Computed values

r²SCAN predicts that MgGeNSb (space group P3m1) has a volume of 20.7 Å³ per atom. SevenNet-0 (machine-learned potential) gives Sr2ScS3F (space group I4mm) (at 4.5 GPa) a volume of 23.0 Å³ per atom. CHGNet 0.3.0 (machine-learned potential) gives C2PtRb2 (space group P-3m1) a volume of 26.5 Å³ per atom. Measurements on C2PtRb2 (P-3m1) find a volume of 26.08 Å³/atom (diffraction). SevenNet-0+D3(BJ) (machine-learned potential) predicts that As2MgO7Zn (space group C2) (C2-type order, 33% pairs of dissimilar atoms) (remark: doubtful: the cells may differ in a second way, such as a distortion that only some of them made, so their differences needn't come from the stated change) has a volume of 12.0 Å³ per atom. PBE gives ordered Ge0.25Si0.75 (space group P3m1) a volume of 21.1 Å³ per atom. PBEsol predicts that NiCr2O4 (space group Fd-3m) (-1.5% uniaxial strain along [001]) has a volume of 9.9 Å³ per atom. When unstrained NiCr2O4 (Fd-3m) is measured, the volume is 10.24 Å³/atom (302 K, diffraction). PBE predicts that ordered Cd0.25Zn0.75 (space group Pmm2) (+0.8% uniaxial deformation along [010]) has a volume of 17.3 Å³ per atom. MACE-MPA-0 (machine-learned potential) predicts that Ru4GeSn (space group P-6m2) has a volume of 15.0 Å³ per atom. PBEsol predicts that WO3 (space group Pm-3m) has a volume of 13.6 Å³ per atom. Experimentally, WO3 (P21/c) has a volume of 13.22 Å³/atom (diffraction). PBE predicts that monoclinic HfO2 (+1.5% uniaxial deformation along [010]) has a volume of 11.7 Å³ per atom. In the lab, unstrained HfO2 (P21/c) shows a volume of 11.53 Å³/atom (diffraction). PBEsol predicts that defect chalcopyrite CdGa2Se4 (space group I-4) has a volume of 25.3 Å³ per atom. In experiments on it, the volume is 25.28 Å³/atom (diffraction). PBEsol gives TiZrC2 (space group P4/mmm) a volume of 11.4 Å³ per atom. PET-MAD-S 1.6 (machine-learned potential) predicts that Si11Sn (space group C222) (ε_biax = +0.75% in the (001) plane) has a volume of 16.6 Å³ per atom. r²SCAN gives delafossite-type CuN2Ta a volume of 12.4 Å³ per atom. Experimentally, it has a volume of 12.38 Å³/atom (293 K, diffraction). PBE gives MgO3Zn2 (space group P-3m1) (at 3 GPa) a volume of 9.8 Å³ per atom. LDA predicts that LiO2Sb (space group P4mm) (+0.8% uniaxial deformation along [110]) has a volume of 13.8 Å³ per atom.